orthorhombic GdMgGaO₄ (Pnma, #62) was studied in r2SCAN, where its mean atomic volume equals 10.8 Å³ per atom.
Within r2SCAN+rVV10, tetragonal BaCu₂O₂ (I4₁/amd, #141) is found to have a mean atomic volume of 16.2 Å³ per atom. When it is measured, the volume is 16.48 Å³/atom (diffraction).
MnAl3 (P63/mmc) was studied in r2SCAN+rVV10, where its mean atomic volume equals 15.3 Å³ per atom.
Within r2SCAN, orthorhombic Tm₄S₃ (Cmmm, #65) is found to have a mean atomic volume of 21.8 Å³ per atom.
tetragonal CrAu₄ (I4/m, #87) was studied in r2SCAN, where its mean atomic volume equals 17.1 Å³ per atom.
Within r2SCAN+D4, GaGeTe (R-3m) is found to have a mean atomic volume of 27.8 Å³ per atom.
Within r2SCAN+U, monoclinic Bi₂MnPdO₆ (C2/c, #15) is found to have a mean atomic volume of 12.5 Å³ per atom.
KCdCl3 (Pnma) (no spin) was studied in r2SCAN+rVV10, where its mean atomic volume equals 28.4 Å³ per atom.
orthorhombic Sc₆CoRu₅ (Immm, #71) was studied in r2SCAN, where its mean atomic volume equals 16.2 Å³ per atom.
hexagonal CaSc₄Si₃O₁₃ (P6₃, #173) was studied in r2SCAN, where its mean atomic volume equals 11.1 Å³ per atom.
tetragonal V₈Rh (I4/mmm, #139) was studied in r2SCAN, where its mean atomic volume equals 13.2 Å³ per atom.
tetragonal SrIrGe₃ (I4mm, #107) was studied in r2SCAN, where its mean atomic volume equals 20.3 Å³ per atom.
Within optB86b-vdW, NaAlH4 (I41/a) is found to have a mean atomic volume of 11.3 Å³ per atom. Measurements on it find a volume of 11.92 Å³/atom (diffraction).
freieslebenite (AgPbSbS₃) was studied in r2SCAN+rVV10, where its mean atomic volume equals 23.9 Å³ per atom. When it is measured, the volume is 23.82 Å³/atom (diffraction).
Within r2SCAN, SiTe (Pnma) is found to have a mean atomic volume of 28.4 Å³ per atom.
rhombohedral NaYSe₂ (R-3m, #166) was studied in r2SCAN, where its mean atomic volume equals 25.6 Å³ per atom.
orthorhombic Cu₂ZnSiTe₄ (Pmn2₁, #31) was studied in HSE06+D3, where its mean atomic volume equals 25.5 Å³ per atom.
Within r2SCAN+rVV10, rhombohedral KHfTe₂ (R-3m, #166) (treated as non-magnetic) is found to have a mean atomic volume of 30.4 Å³ per atom.
tetragonal lutetium orthoarsenate (LuAsO₄) (I4₁/a, #88) was studied in r2SCAN, where its mean atomic volume equals 11.2 Å³ per atom. Experiment gives LuAsO4 (I41/amd) a volume of 12.53 Å³/atom (diffraction).
Within r2SCAN, monoclinic copper germanium selenide (Cu₂GeSe₃) (Cc, #9) is found to have a mean atomic volume of 21.6 Å³ per atom. When it is measured, the volume is 21.48 Å³/atom (293 K, diffraction).
Within r2SCAN, orthorhombic diruthenium trisilicide (Ru₂Si₃) (Pbcn, #60) is found to have a mean atomic volume of 13.7 Å³ per atom. Measurements on it find a volume of 13.45 Å³/atom (diffraction).
Within r2SCAN, orthorhombic TaIBr₄ (Pmmn, #59) is found to have a mean atomic volume of 41.9 Å³ per atom.
Within r2SCAN, Nd11Rh4Cd9 (Cmmm) is found to have a mean atomic volume of 25.8 Å³ per atom.
Within r2SCAN, tetragonal BaLuCuFeO₅ (P4mm, #99) is found to have a mean atomic volume of 12.6 Å³ per atom. In experiments on it, the volume is 12.58 Å³/atom (diffraction).
Within r2SCAN, FeCo8 (I4/mmm) is found to have a mean atomic volume of 10.9 Å³ per atom.
Ag4TeS5 (P-1) was studied in r2SCAN+rVV10, where its mean atomic volume equals 21.6 Å³ per atom.
TiNb2C3 (P-3m1) was studied in r2SCAN, where its mean atomic volume equals 10.9 Å³ per atom.
Within r2SCAN+rVV10, monoclinic Ba₂HgI₆ (P2₁/c, #14) is found to have a mean atomic volume of 40.9 Å³ per atom.
Within r2SCAN, monoclinic Y₂ZnSi (P2₁/m, #11) is found to have a mean atomic volume of 22.9 Å³ per atom.
monoclinic Pr₂MgGeO₆ (P2₁/c, #14) was studied in HSE06, where its mean atomic volume equals 11.6 Å³ per atom.
Within r2SCAN, monoclinic Sr₂VCl₆ (P2₁/c, #14) is found to have a mean atomic volume of 25.3 Å³ per atom.
monoclinic CrPSe₂S₂ (C2/m, #12) was studied in r2SCAN+rVV10, where its mean atomic volume equals 21.9 Å³ per atom.